Within DFT-PBEsol, C2SiZr (#156) (remark: doubtful) is found to have a unit-cell parameter c of 11.05 Å.
CdIMnP (#8) (under biaxial strain of -1% in the (001) plane) was studied in DFT-PBEsol (remark: doubtful), where its unit-cell parameter c equals 7.984 Å and its longest P bond length in the first coordination shell equals 2.649 Å.
CoCuMn2Sb2 (#115) (under biaxial strain of -1.5% in the (100) plane) was studied in DFT-PBEsol, where its unit-cell parameter c equals 5.836 Å, its D_calc equals 7.990 g/cm^3, its mean nearest-neighbour (NN) spacing equals 2.497 Å, its min. Co–1NN distance equals 2.475 Å, its longest Co bond length in the first coordination shell equals 2.515 Å and its εzz (z normal to the (100) plane) equals 1.331 %.
CdLi2Pb2Sn (#160) was studied in DFT-PBEsol (remark: doubtful), where its unit-cell parameter c equals 21.72 Å.
Ti3Ta3Al2C4 (P-3m1) (+0.8% biaxial strain in the (11-20) plane) was studied in DFT-PBE, where its unit-cell parameter c equals 19.09 Å, its D_calc equals 8.223 g/cm^3, its mean nearest-neighbour (NN) spacing equals 2.277 Å, its min. C–1NN distance equals 2.088 Å, its longest C bond length in the first coordination shell equals 2.237 Å and its εzz (z normal to the (11-20) plane) equals -0.375 %.
AlGa2InSb4 (#115) (under biaxial strain of -1% in the (100) plane) was studied in DFT-PBE, where its unit-cell parameter c equals 12.53 Å, its D_calc equals 5.103 g/cm^3, its mean nearest-neighbour (NN) spacing equals 2.709 Å, its min. Al–1NN distance equals 2.694 Å, its longest Al bond length in the first coordination shell equals 2.706 Å and its εzz (z normal to the (100) plane) equals 0.680 %.
Within DFT-PBE, Sc4InN5 (I4/m) (-0.8% biaxial strain in the (100) plane) is found to have a unit-cell parameter c of 4.513 Å, a D_calc of 5.170 g/cm^3, a mean nearest-neighbour (NN) spacing of 2.208 Å, a min. Sc–1NN distance of 2.188 Å, a longest Sc bond length in the first coordination shell of 2.315 Å and an εzz (z normal to the (100) plane) of 0.535 %.
Within DFT (r2SCAN), NbOsO4 (Cmmm) (-1% uniaxial strain along [100]) (remark: doubtful) is found to have a unit-cell parameter c of 2.918 Å.
CuAu-ordered GaInSb2 (#115) (ε_[100] = -1.2%, uniaxial) was studied in DFT-PBEsol, where its unit-cell parameter c equals 6.358 Å, its D_calc equals 5.662 g/cm^3, its mean nearest-neighbour (NN) spacing equals 2.700 Å, its min. Sb–1NN distance equals 2.665 Å, its longest Sb bond length in the first coordination shell equals 2.799 Å and its mean lateral strain ε_lat equals 0.337 %.
Within DFT-PBEsol, Hf4Sn2SiGeO16 (P-4m2) (-2% uniaxial strain along [100]) (remark: doubtful: the cells may differ in a second way, such as a distortion that only some of them made, so their differences needn't come from the stated change) is found to have a unit-cell parameter c of 6.512 Å, a D_calc of 7.532 g/cm^3, a mean nearest-neighbour (NN) spacing of 1.859 Å, a min. Si–1NN distance of 1.617 Å, a longest Si bond length in the first coordination shell of 1.671 Å and a mean lateral strain ε_lat of 0.652 %.
Within DFT-PBE, C3Hf4N4Zr3 (#107) (ε_[100] = -1%, uniaxial) is found to have a unit-cell parameter c of 32.36 Å, a D_calc of 10.49 g/cm^3, a mean nearest-neighbour (NN) spacing of 2.287 Å, a min. C–1NN distance of 2.266 Å, a longest C bond length in the first coordination shell of 2.324 Å and a mean lateral strain ε_lat of 0.226 %.
Within DFT-PBEsol, AgHfTi (#107) (under biaxial strain of -0.5% in the (100) plane) is found to have a unit-cell parameter c of 11.52 Å, a D_calc of 10.22 g/cm^3, a mean nearest-neighbour (NN) spacing of 2.839 Å, a min. Ag–1NN distance of 2.814 Å, a longest Ag bond length in the first coordination shell of 3.085 Å and an εzz (z normal to the (100) plane) of 0.469 %.
Within DFT-PBEsol, H4K2Pt (#139) (ε_[100] = -2.4%, uniaxial) is found to have a unit-cell parameter c of 7.729 Å, a D_calc of 3.734 g/cm^3, a mean nearest-neighbour (NN) spacing of 1.977 Å, a min. K–1NN distance of 2.791 Å, a longest K bond length in the first coordination shell of 2.811 Å and a mean lateral strain ε_lat of 0.664 %.
Hg7S5Se2 (#119) was studied in DFT-PBEsol (remark: doubtful), where its unit-cell parameter c equals 41.58 Å.
Within DFT-PBE, AuCuSn2 (#164) (under biaxial strain of -2.4% in the (10-10) plane) is found to have a unit-cell parameter c of 5.207 Å, a D_calc of 9.819 g/cm^3, a mean nearest-neighbour (NN) spacing of 2.681 Å, a min. Cu–1NN distance of 2.604 Å, a longest Cu bond length in the first coordination shell of 2.788 Å and an εzz (z normal to the (10-10) plane) of 3.004 %. Experimentally, unstrained AuCuSn2 (P-3m1) has a = 4.26, c = 5.269 Å (single crystal, X-ray diffraction).
Within DFT-PBEsol, Cu2InAlO4 (P-3m1) (-2% biaxial strain in the (10-10) plane) is found to have a unit-cell parameter c of 11.28 Å, a D_calc of 6.002 g/cm^3, a mean nearest-neighbour (NN) spacing of 1.862 Å, a min. Al–1NN distance of 1.953 Å, a longest Al bond length in the first coordination shell of 2.027 Å and an εzz (z normal to the (10-10) plane) of 2.183 %.
Within DFT (r2SCAN), AlSb (aluminum antimonide) (#123) (remark: doubtful) is found to have a unit-cell parameter c of 11.60 Å.
delta-AuSn (under biaxial strain of +3% in the (10-10) plane) was studied in DFT (r2SCAN), where its unit-cell parameter c equals 5.768 Å, its D_calc equals 11.16 g/cm^3, its mean nearest-neighbour (NN) spacing equals 2.878 Å, its min. Sn–1NN distance equals 2.878 Å, its longest Sn bond length in the first coordination shell equals 2.900 Å and its εzz (z normal to the (10-10) plane) equals -3.966 %. In experiments on unstrained AuSn (NiAs type, P63/mmc), a = 4.31, c = 5.5 Å (composition may deviate from nominal). In experiments on unstrained AuSn (δ, NiAs type, P63/mmc), the density is 11.74 g/cm³.
BiSbTe3 (#160) (ε_[11-20] = -3%, uniaxial) was studied in PBE+D3(BJ), where its unit-cell parameter c equals 30.35 Å, its D_calc equals 7.381 g/cm^3, its mean nearest-neighbour (NN) spacing equals 3.047 Å, its min. Te–1NN distance equals 2.994 Å, its longest Te bond length in the first coordination shell equals 3.228 Å and its mean lateral strain ε_lat equals 0.970 %.
Within DFT-PBEsol, AlAuO2 (#156) (remark: doubtful) is found to have a unit-cell parameter c of 6.653 Å and an average of the 4 shortest interatomic distances from the Au site of 2.442 Å.
Within DFT-PBEsol, MnTe (manganese(II) telluride) (#194) (under biaxial strain of -1% in the (0001) plane) (remark: doubtful) is found to have a unit-cell parameter c of 6.237 Å. Measurements on unstrained MnTe (P63/mmc) find a = 4.116, c = 6.661 Å (polycrystal, 4 K, neutron powder diffraction).
hcp osmium (ε_[11-20] = +1%, uniaxial) was studied in DFT-PBEsol, where its unit-cell parameter c equals 4.302 Å, its D_calc equals 22.59 g/cm^3, its mean nearest-neighbour (NN) spacing equals 2.667 Å, its min. Os–1NN distance equals 2.667 Å, its longest Os bond length in the first coordination shell equals 2.757 Å and its mean lateral strain ε_lat equals -0.236 %. As measured, unstrained Os (hcp, P63/mmc) has a density of 22.59 g/cm³ (298 K). As measured, unstrained Os (hexagonal, P63/mmc) has a = 2.74, c = 4.33 Å.
Within DFT-PBE, Co2PtAl2 (I4/mmm) (remark: doubtful) is found to have a unit-cell parameter c of 14.38 Å.
Al3Cd5 (#38) (under biaxial strain of -1.5% in the (001) plane) was studied in DFT-PBEsol (remark: doubtful: the cells may differ in a second way, such as a distortion that only some of them made, so their differences needn't come from the stated change), where its unit-cell parameter c equals 10.99 Å, its D_calc equals 6.803 g/cm^3, its mean nearest-neighbour (NN) spacing equals 2.777 Å, its longest Cd bond length in the first coordination shell equals 3.157 Å and its εzz (z normal to the (001) plane) equals 1.336 %.